First-principles data

Compound  Space group  System  Method  Remark  Result  experimental value
PtFeBaO6  P-31c  no spin  r²SCAN-L  -  volume 14.2 Å³ per atom  -
MoNbSi2C4  P3m1  P3m1 order with 40% unlike pairs  r²SCAN  -  density of states within about 0.4 eV of the Fermi level 0.441 states/eV per atom  -
FeCu3C6N6  P-31m  -1.5% biaxial strain in the (11-20) plane  PBEsol  -  magnetic moment 0.06 μB per atom  -
CuNi5  P4/mmm  -  SevenNet-l3i5 (machine-learned potential)  -  formation energy 0.00 eV per atom  -
Al3PtRh2Hf3  P-62m  -  PBEsol  -  density of states within about 0.2 eV of the Fermi level 0.486 states/eV per atom  -
Co2Nb  P63/mmc  -0.8% biaxial strain in the (0001) plane  PBEsol  -  theoretical band gap 0.00 eV  unstrained Co2Nb (MgCu2 type, Fd-3m): band gap = 0 eV (a metal, no gap)
InCrTe4  P2/m  -1.5% uniaxial strain along [010]  PBEsol  -  lattice constant a 5.778 Å; lattice constant b 3.806 Å; lattice constant c 7.476 Å; density 6.913 g/cm³; mean distance to the nearest neighbour 2.697 Å; shortest distance from Te to its first shell of neighbours 2.623 Å  -
Zn2Cd3Se4Te  Imm2  -  r²SCAN  -  bulk modulus 52 GPa  -
Pt2TaS2Se4  P3m1  +2% uniaxial strain along [11-20]  HSE06+D3(BJ)  -  density of states within about 0.2 eV of the Fermi level 0.189 states/eV per atom  -
Co5Cu3  R-3m  -  PBEsol  -  density of states within about 0.2 eV of the Fermi level 1.048 states/eV per atom; spin polarisation near the Fermi level -71.46 %; largest spin moment on one atom 1.709 μB  -
Co3Fe2Ge  P-3m1  -  r²SCAN  -  density of states within about 0.4 eV of the Fermi level 0.335 states/eV per atom; spin polarisation near the Fermi level -12.25 %; largest spin moment on one atom 3.113 μB  -
VPt  P4/nmm  -  r²SCAN  -  theoretical band gap 0.00 eV  -
Ag2RuFeO8  I-4  -  PBEsol  -  formation energy -0.56 eV per atom  -
HfLa2SrO6  R-3  -  r²SCAN  -  elastic Debye temperature 372.6 K  -
Al3Cu2Eu  P6/mmm  -  rMS-RPBEl  doubtful: it includes the strain energy of another functional's geometry  formation energy -0.38 eV per atom  -
RhNi5MnTa  Pmmm  +1.6% uniaxial strain along [010]  PET-OMat-S (machine-learned potential)  -  volume 12.3 Å³ per atom  -
CdNaF3  R3c  +2% uniaxial strain along [11-20]  PBEsol  -  median energy of the optical transitions 11.07 eV; energy relative to the unstrained cell 0.835 meV/atom; uniaxial stress, positive in tension 1.098 GPa  -
GaS  R-3m  +2% biaxial strain in the (10-10) plane  r²SCAN+D3(BJ)  -  volume 22.2 Å³ per atom  unstrained GaS (P63/mmc): volume = 21.57 Å³/atom (diffraction)
AlGaHgSe3Te  P1  -  SevenNet-l3i5 (machine-learned potential)  -  bulk modulus 28 GPa  -
Pu (plutonium)  Fddd  -  LDA+SOC  doubtful: it relaxed to a cell whose proportions differ from the given one's by over 8%  volume 16.7 Å³ per atom  Pu (P21/m): volume = 20.04 Å³/atom (diffraction)
SbGaSe2Te  R3m  at 8 GPa  rev-vdW-DF2  doubtful: the average over energy may be far from the value at the Fermi level itself, and can even change the other way  density of states within about 0.2 eV of the Fermi level 0.305 states/eV per atom  -
Sn3Cd4S7  Imm2  -  r²SCAN  -  formation energy -0.58 eV per atom  -
ReWNb2S8  Pmm2  Pmm2 order with 57% unlike pairs  r²SCAN+rVV10  -  theoretical band gap 0.00 eV  -
KMnCl3 (potassium manganese trichloride)  Pm-3m  -1% biaxial strain in the (111) plane  r²SCAN+rVV10  -  magnetic moment 0.00 μB per atom  -